First-principles data

When Sc2NiGa2 intermetallic (Amm2) is calculated with DFT-r2SCAN, the calculated E_g is 0.00 eV.

We ran DFT-HSE06 on B9C2N9 (Pm) and found that its calculated E_g is 4.17 eV.

When Na2BaBi3TcO13 (P-3) is calculated with DFT-HSE06, the calculated E_g is 2.74 eV.

Experiment gives PbO (phase not stated) a band gap of 2.8 eV. We ran DFT-HSE06 on PbO (Ibam) and found that its calculated E_g is 2.97 eV.

When the iridium germanide Ir5Ge3 (Pbam) is calculated with DFT-r2SCAN, the calculated E_g is 0.00 eV.

When CaBaLi3PN4 (Cc) is calculated with an optimally tuned hybrid with spin-orbit coupling, the calculated E_g is 4.12 eV.

We ran DFT-HSE06 on the lead nickel sulfide Pb15NiS32 (C2) and found that its calculated E_g is 0.79 eV.

When HgCrO4 (P21/c) is calculated with r²SCAN+U, the calculated E_g is 2.01 eV.

We ran DFT-HSE06 on LiNb7O12 (P21/c) and found that its calculated E_g is 0.64 eV.

When Al16GaAg15Te8S24 (P1) is calculated with r²SCANh, the calculated E_g is 2.22 eV.

When Sc3Cs3Te2Se4 (P-3m1) is calculated with DFT-HSE06, the calculated E_g is 0.92 eV.

When TlBiS2 (R-3m) is measured, the band gap is 0.4 eV. We ran HSE06 with spin-orbit coupling on the thallium bismuth sulfide TlBiS2 (R-3m) and found that its calculated E_g is 0.37 eV.

Measurements on ZrBaS3 (Pnma) find a band gap of 1.85 eV (distorted perovskite, ceramic, optical measurement). When perovskite ZrBaS3 (Pnma) is calculated with r²SCAN+rVV10, the calculated E_g is 1.34 eV.

We ran DFT-r2SCAN on the lead bismuth telluride Pb7BiTe8 (Fm-3m) and found that its calculated E_g is 0.00 eV.

We ran DFT-HSE06 on Al2BeSiN4 (I-42m) and found that its calculated E_g is 4.69 eV.

We ran DFT-HSE06 on Zr2GeSeS4 (P21/m) and found that its calculated E_g is 0.97 eV.

We ran DFT-r2SCAN on Ta3HfCs2O9F3 (P-43m) and found that its calculated E_g is 4.44 eV.

Experiment gives Ag2Te (P21/c) a band gap of 0.05 eV. When Ag2Te (I4132) is calculated with DFT-HSE06, the calculated E_g is 0.65 eV.

When NaTi4SiN3 (Cmcm) is calculated with DFT-r2SCAN, the calculated E_g is 0.00 eV.

When the sodium strontium thorium nitride Na2Sr2Th3N6 (R-3m) is calculated with r²SCAN+rVV10, the calculated E_g is 1.51 eV.

When HfZrTiSi4SbSe (Amm2) is calculated with DFT-r2SCAN, the calculated E_g is 0.00 eV.

Measurements on MgSb2O6 (P42/mnm) find an optical gap of 4.05 eV (the middle of three measurements from 3.86 to 4.3 eV, at an unstated temperature). When byströmite (MgSb2O6) is calculated with DFT-HSE06, the calculated E_g is 3.20 eV.

We ran DFT-HSE06 on BaMg2O3 (Immm) and found that its calculated E_g is 4.71 eV.

When the magnesium iridium oxide Mg3IrO6 (Ia-3) is calculated with DFT-HSE06, the calculated E_g is 1.94 eV.

When the iridium tantalum oxide IrTaO4 (I41md) (start: r²SCAN) is calculated with GW (G₀W₀@r²SCAN), the calculated E_g is 2.30 eV.

We ran r²SCAN+rVV10 on CsAuIn4 intermetallic (P4/nmm) and found that its calculated E_g is 0.00 eV.

When the titanium nitride Ti36N43 (R3) is calculated with DFT-r2SCAN, the calculated E_g is 0.00 eV.

We ran DFT-HSE06 on InLiP2Se6 (P-31c) and found that its calculated E_g is 1.93 eV.

We ran DFT-HSE06 on NaHf2N3 (P-3m1) and found that its calculated E_g is 2.95 eV.

We ran DFT-r2SCAN on the zirconium lead tin carbide Zr9Pb2Sn2C6 (C2/m) and found that its calculated E_g is 0.00 eV.

In the lab, NaAsS2 (P21/c) shows a band gap of 2.23 eV. We ran DFT-HSE06 on NaAsS2 (R-3) and found that its calculated E_g is 3.28 eV.

When the copper arsenide Cu19As2 (P-3) is calculated with DFT-r2SCAN, the calculated E_g is 0.00 eV.